DFT-PBE predicts that Ge₁₁Si₃ [Cm, monoclinic] has a direction-averaged hole mass m_h (harmonic mean) of 0.083 m_e. MACE-MPA-0 (machine-learned potential) predicts that Co₂MnWP₂ [Pmn2₁, orthorhombic] (+2% biaxial strain in the (100) plane) has a strain-induced change in total energy of 6.952 meV atom⁻¹ and an average in-plane stress (σ_xx + σ_yy)/2 (tensile > 0) of 4.579 GPa. DFT-PBE gives Co₂Sc₅C₇ [Cmmm, orthorhombic] an average volume per atom of 12 Å³/atom. DFT-PBE predicts that SrScCu10 [P6/mmm] (at 16 GPa) has a unit-cell edge length a of 4.847 Å, a c lattice constant of 7.929 Å, a density ρ of 7.906 g/cm3, a mean NN distance of 2.476 Å, a distance from copper to the closest atom in its first coordination shell of 2.401 Å and a longest Cu bond length in the first coordination shell of 2.452 Å. rVV10 predicts that ScB₂N₃ [R32, rhombohedral] has an average volume per atom of 12 Å³/atom. DFT-PBEsol gives SnAu₄Mg [F4̄3m, cubic] (on the lattice of MgCu4Sn) a density of states within about 0.2 eV of the Fermi energy of 0.223 states/eV per atom. rev-vdW-DF2 predicts that InNbS2Se2 [Pm] (+1.5% uniaxial strain along [001]) has a strain-induced change in total energy of 0.767 meV atom⁻¹ and a uniaxial stress σ (positive in tension) of 0.794 GPa. DFT (r2SCAN) predicts that cubic barium zirconium oxide (started as Pm-3m) has a computed smallest direct gap of 3.970 eV. As measured, it has a smallest direct gap of 5.3 eV (cubic perovskite, Gamma-Gamma). DFT-PBEsol gives InMn₃C [Pm3̄m, cubic] (spins alternating (111) planes) a density ρ of 8.324 g/cm3 and a mean NN distance of 2.091 Å. DFT (r2SCAN) gives Zn4SSe3 [P4/mmm] a density ρ of 6.043 g/cm3, a mean NN distance of 2.571 Å, a unit-cell edge length a of 3.718 Å, a c lattice constant of 10.54 Å and an avg. NN distance at the Zn site (6 neighbors) of 2.632 Å. PET-OMat-S (machine-learned potential) gives PtFe₃Li₃O₈ [R3̄m, rhombohedral] (remark: not the ground state) an elastic stiffness coefficient c44 of 23.63 GPa, an isotropic Poisson ratio (VRH) of 0.297, a polycrystalline longitudinal sound velocity of 5.466 km/s, a polycrystalline shear wave velocity of 2.937 km/s and a Debye temperature from elastic constants of 448.3 K. DFT (LDA) predicts that NbMo3Te8 [Pm] (remark: doubtful: it includes the strain energy of another functional's geometry) has a formation energy per atom of -0.3 eV atom⁻¹. DFT (LDA) gives eta2-CuAl [C2/m, monoclinic] (started as P-1) a density of states within about 0.2 eV of the Fermi energy of 0.205 states/eV per atom and a relative energy vs. the C2/m polymorph of -0.88 meV atom⁻¹. WC gives SrCuH₃ [Pm3̄m, cubic] a density of states within about 0.2 eV of the Fermi energy of 0.052 states/eV per atom. PET-OMat-S (machine-learned potential) gives L10 NiFe [P4/mmm] (at 3 GPa) (remark: without LO-TO splitting) an ω_max(Γ) of 294 cm⁻¹. PET-OMAD-S (machine-learned potential) predicts that Al₂MgS₂Se₂ [I4₁md, tetragonal] has an elastic stiffness coefficient c44 of 33.00 GPa. MACE-MPA-0 (machine-learned potential) gives PdTe2 [Pa-3] an average volume per atom of 25 Å³/atom. Experiment gives PdTe2 (P-3m1) a volume of 23.90 Å³/atom (113 K, diffraction). PET-OMat-S (machine-learned potential) gives InCu₂Ag [F4̄3m, cubic] an average volume per atom of 16 Å³/atom. DFT-PBE gives Ga₆Fe₆Mg [P6/mmm, hexagonal] (remark: doubtful) a magnetic moment of 0.8 μB/atom. PET-MAD-S 1.6 (machine-learned potential) gives TiSiC₂ [P3m1, trigonal] (remark: without LO-TO splitting) an ω_max(Γ) of 873 cm⁻¹. DFT (r2SCAN) predicts that SnSiC₂ [P3m1, trigonal] (-1% uniaxial strain along [0001]) has a direction-averaged hole mass m_h (harmonic mean) of 0.480 m_e. DFT (r2SCAN) gives C11b niobium disilicide [I4/mmm, tetragonal] a frequency of the lowest Γ-point optical mode (negative values denote imaginary frequencies) of 257.2 cm⁻¹. MACE-MPA-0 (machine-learned potential) gives GaAlAu [F4̄3m, cubic] a formation energy per atom of -0.3 eV atom⁻¹. vdW-DF-C09 gives Sn₂Ni₂Cu₃Ag [Pmm2, orthorhombic] (+1.5% uniaxial strain along [100], other dimensions held) a density of states within about 0.2 eV of the Fermi energy of 0.466 states/eV per atom. DFT-PBE gives Ge4Si5C5 [Cm] an average volume per atom of 14 Å³/atom. MACE-MPA-0+D3(BJ) (machine-learned potential) predicts that Zr₃Si₃N₈ [Pm, monoclinic] has a formation energy per atom of -1.2 eV atom⁻¹. PET-OMat-S (machine-learned potential) gives TiNaNBr [R3m, rhombohedral] a VRH shear modulus G of 35.61 GPa, a Young's modulus (Voigt–Reuss–Hill average) of 90.73 GPa, an elastic stiffness coefficient c11 of 148.5 GPa, an elastic stiffness coefficient c12 of 57.65 GPa, an elastic stiffness coefficient c13 of 24.53 GPa and an elastic stiffness coefficient c33 of 108.5 GPa. DFT-PBE gives TaZrSi₂ [Pmm2, orthorhombic] an average volume per atom of 17 Å³/atom. DFT-PBEsol gives Bi₃Ba₄NaO [I4/mcm, tetragonal] (+3% uniaxial strain along [001]) a unit-cell edge length a of 8.631 Å, a c lattice constant of 17.46 Å, a density ρ of 6.206 g/cm3, a mean NN distance of 2.889 Å, a distance from barium to the closest atom in its first coordination shell of 2.557 Å and a longest Ba bond length in the first coordination shell of 2.557 Å. DFT-PBE gives an atomically thin sheet of Sb₂Se₂Te (+1.5% uniaxial strain in its plane, at right angles to a shortest lattice vector) an electron affinity (EA) of 4.9 eV. MACE-MPA-0 (machine-learned potential) predicts that ZrHf₃O₈ [P1, triclinic] (+1.5% biaxial strain in the (001) plane) has a strain-induced change in total energy of 7.112 meV atom⁻¹ and an average in-plane stress (σ_xx + σ_yy)/2 (tensile > 0) of 6.617 GPa. DFT-PBE gives AlZr₃N [Cmcm, orthorhombic] (-1% biaxial strain in the (001) plane) a unit-cell edge length a of 3.335 Å, a b-axis length of 11.46 Å, a c lattice constant of 9.076 Å, a density ρ of 6.027 g/cm3, a mean NN distance of 2.389 Å and a distance from nitrogen to the closest atom in its first coordination shell of 2.248 Å. When AlZr3N (Cmcm) is measured, a = 3.369, b = 11.498, c = 8.982 Å (single crystal, single-crystal X-ray diffraction, on the paper's own axes).